With HSE12s, we obtain for GeSi8C (R3m) (ε_biax = +0.5% in the (10-10) plane) a cell volume per atom of 18 Å³/atom. Calculations on alpha-Ti with PET-OMat-S (machine-learned potential) yield a cell volume per atom of 17 Å³/atom. In the lab, it shows a volume of 17.66 Å³/atom (diffraction). With PET-OMat-S (machine-learned potential), we obtain for MgRh2In (Fm-3m) a cell volume per atom of 16 Å³/atom. Calculations on ScY3Ga2N6 (P3m1) with MACE-MPA-0+D3(BJ) (machine-learned potential) yield a cell volume per atom of 15 Å³/atom. With DFT (r2SCAN), we obtain for TlGaAlP3 (P3m1) a cell volume per atom of 23 Å³/atom. Calculations on CaMgInZn2 (F222) with PET-OMAD-S (machine-learned potential) yield a cell volume per atom of 21 Å³/atom. Calculations on CdHg4STe4 (Imm2) with DFT (r2SCAN) yield a cell volume per atom of 33 Å³/atom. With DFT (r2SCAN), we obtain for TiAuIn (F-43m) a cell volume per atom of 21 Å³/atom. With DFT (r2SCAN), we obtain for RhAg4 (I4/m) (uniaxial strain ε = -1.2% along [001]) a cell volume per atom of 16 Å³/atom. With DFT-PBEsol, we obtain for TiWC (Cm) a cell volume per atom of 12 Å³/atom. With r²SCANh, we obtain for GaAl2N3 (I4/mmm) a cell volume per atom of 9 Å³/atom. Calculations on InGa2Al2As5 (I-4m2) (uniaxial strain ε = +3% along [110]) with DFT (r2SCAN) yield a cell volume per atom of 24 Å³/atom. Calculations on Li2TlSbO4 (I-42m) with GAM yield a cell volume per atom of 15 Å³/atom. With DFT-PBEsol, we obtain for LaAg2Al2 (I4/mmm) a cell volume per atom of 21 Å³/atom. Calculations on Mg2NiCu (Fm-3m) with optPBE-vdW yield a cell volume per atom of 15 Å³/atom. Calculations on MgY2Ag (Fm-3m) with DFT (LDA) yield a cell volume per atom of 24 Å³/atom. With WC, we obtain for LiAuSn (P63/mmc) a cell volume per atom of 19 Å³/atom. Experiment gives it a volume of 19.01 Å³/atom (diffraction). With TPSS, we obtain for cubic perovskite BaNbO3 a cell volume per atom of 14 Å³/atom. As measured, it has a volume of 13.18 Å³/atom (diffraction). Calculations on antifluorite Li2O with DFT (LDA) yield a cell volume per atom of 8 Å³/atom. As measured, it has a volume of 8.22 Å³/atom (diffraction). Calculations on Cu3AsS4 (I-42m) (uniaxial strain ε = +3% along [100]) with r²SCAN+rVV10 yield a cell volume per atom of 18 Å³/atom. Measurements on unstrained Cu3AsS4 (Pmn21) find a volume of 18.27 Å³/atom (diffraction). Calculations on ZrNBr (Pmmn) with PET-OMAD-S+D3(BJ) (machine-learned potential) yield a cell volume per atom of 20 Å³/atom. Experimentally, it has a volume of 21.37 Å³/atom (diffraction). Calculations on TiAu2Cu (P4mm) with DFT (LDA) yield a cell volume per atom of 15 Å³/atom. Calculations on Ti2Pt2GeSi (P-4m2) with LAK yield a cell volume per atom of 18 Å³/atom. Calculations on YCu2Ge2 (I4/mmm) with DFT (r2SCAN) yield a cell volume per atom of 17 Å³/atom. With PET-OMAD-S (machine-learned potential), we obtain for ZrAl2Ge (I4/mmm) a cell volume per atom of 17 Å³/atom. Calculations on Pb5Se4Te (R3m) with DFT-PBEsol yield a cell volume per atom of 38 Å³/atom. With SOGGA11-X, we obtain for Cd3HgSTe3 (P3m1) (-1.5% uniaxial strain along [11-20]) a cell volume per atom of 33 Å³/atom. With DFT-PBEsol, we obtain for ScInN2 (P4/nmm) (ε_biax = -1.5% in the (001) plane) a cell volume per atom of 12 Å³/atom. Calculations on WB2 (R-3m) with r²SCAN-L yield a cell volume per atom of 9 Å³/atom. In the lab, WB2 (P6/mmm) shows a volume of 8.03 Å³/atom (diffraction). Calculations on Sc2NiP (Amm2) with DFT-PBEsol yield a cell volume per atom of 16 Å³/atom. With rev-vdW-DF2, we obtain for Cd2OSe (P3m1) (at 1 GPa) a cell volume per atom of 22 Å³/atom. Calculations on MgCdTe2 (Pmc21) with PET-OMAD-S (machine-learned potential) yield a cell volume per atom of 34 Å³/atom.